First-principles data

- tungsten ditelluride, ultrathin sheet, -0.75% in-plane biaxial strain: DFT (r2SCAN) near-Fermi-level density of states (DOS, window half-width ≈ 0.2 eV) 0.123 states/eV per atom, strain energy 1.874 meV atom⁻¹, average in-plane stress (tensile positive) -1.087 N/m
- Na2O in Pnma: MACE-MPA-0 (machine-learned potential) structural energy difference relative to the P63/mmc form -97.49 meV atom⁻¹
- Nb2CGe MAX phase in P63/mmc: DFT (r2SCAN) near-Fermi-level density of states (DOS, window half-width ≈ 0.2 eV) 0.335 states/eV per atom
- PdNi in P-6m2: DFT (r2SCAN) volume per atom 13.1 Å^3/atom
- In2Al5P2As5 in R3m: DFT-PBE conduction-band effective mass 0.08 m₀
- TiNbCo4 in Pmma: DFT-PBE calculated bandgap 0.00 eV
- TaSiC2 in R3m: PET-OMat-S (machine-learned potential) C44 54.25 GPa, ν (Hill average) 0.301, polycrystalline P-wave velocity 6.312 km s⁻¹, polycrystalline shear wave velocity 3.368 km s⁻¹, Debye temperature (elastic) 483.9 K
- PrCo2C2 in Fddd: DFT-PBE formation energy from the elements -0.10 eV/atom
- LiNbO3-type lithium tantalate, +0.75% [11-20] uniaxial strain: DFT-PBE conduction-band effective mass 1.05 m₀
- VW2 in Fmmm: DFT-PBEsol first-shell W bond distance (max.) 3.153 Å
- alpha-quartz SiO2 in P3121, -1.5% biaxial strain in the (0001) plane: vdW-DF-cx strain energy 1.745 meV atom⁻¹, mean in-plane normal stress in the tension-positive convention -1.605 GPa
- ZrSi3O8 in P-4m2, -3% biaxial strain in the (001) plane: PET-OMAD-S+D3(BJ) (machine-learned potential) volume per atom 19.4 Å^3/atom
- B2 TiPd in Pm-3m: DFT-PBE formation energy from the elements -0.47 eV/atom
- Cu2ClBr in P3m1, (0001) plane strained biaxially by +1.6%, remaining dimensions unchanged: DFT-PBE calculated smallest valence-to-conduction band gap at the same k-point 0.400 eV
- MgSiNSb in P3m1, -1% [0001] uniaxial strain: DFT-PBEsol calculated smallest valence-to-conduction band gap at the same k-point 0.165 eV
- InAg3O2 in Cmce, -1% biaxial strain in the (100) plane: DFT-PBEsol unit-cell edge length a 6.412 Å, lattice parameter b 7.687 Å, lattice parameter c 9.023 Å, mass density 7.026 g/cm^3, avg. NN distance rNN 2.085 Å, minimum first-shell distance around Ag 2.041 Å
- γ-silver iodide, I-4m2 symmetry prior to optimization: PBE+D3(BJ) calculated smallest valence-to-conduction band gap at the same k-point 1.342 eV; vs measured: band gap = 2.8 eV (zincblende)
- cubic lanthanum oxyfluoride in F-43m: LDA (VWN) calculated smallest valence-to-conduction band gap at the same k-point 4.882 eV
- NbSiC2 in P63mc: DFT-PBEsol K0 201 GPa
- Ba2OsAlS6 in Fm-3m: DFT (r2SCAN) near-Fermi-level density of states (DOS, window half-width ≈ 0.2 eV) 0.749 states/eV per atom, arithmetic mean of the Voigt and Reuss shear moduli 35.91 GPa, Young's modulus (Voigt–Reuss–Hill average) 94.21 GPa, C11 125.7 GPa, C12 62.29 GPa, C44 39.05 GPa
- TiW3 in P2/m, +1.5% [001] uniaxial strain: DFT (LDA) unit-cell edge length a 2.713 Å, lattice parameter b 4.375 Å, lattice parameter c 5.230 Å, mass density 16.30 g/cm^3, avg. NN distance rNN 2.695 Å, minimum first-shell distance around Ti 2.699 Å
- GeSi5 in Pmma, -0.8% [010] uniaxial strain: DFT (r2SCAN) unit-cell edge length a 11.62 Å, lattice parameter b 3.841 Å, lattice parameter c 5.483 Å, mass density 2.891 g/cm^3, avg. NN distance rNN 2.356 Å, minimum first-shell distance around Si 2.346 Å
- vacancy-ordered double perovskite cesium hafnium chloride, (110) plane strained biaxially by +3%, remaining dimensions unchanged: DFT-PBE calculated bandgap 4.22 eV; vs measured: unstrained Cs2HfCl6 (Fm-3m): optical gap = 5.6 eV (powder, photoluminescence excitation maximum of the intrinsic 375 nm emission)
- InAlSb2 in P-4m2, +1.5% shear strain between [001] and [110]: PET-MAD-S 1.6 (machine-learned potential) strain energy 0.599 meV atom⁻¹, shearing stress (τ) 0.422 GPa